Computed values

At the HSE06 level, Pt2NBr in P-4m2 shows a calculated band gap of 0.00 eV.
At the r2SCAN level, YB2C2 in P4/mbm shows a calculated band gap of 0.00 eV. When YB2C2 (P4/mbm) is measured, the band gap is 0 eV (a metal, no gap).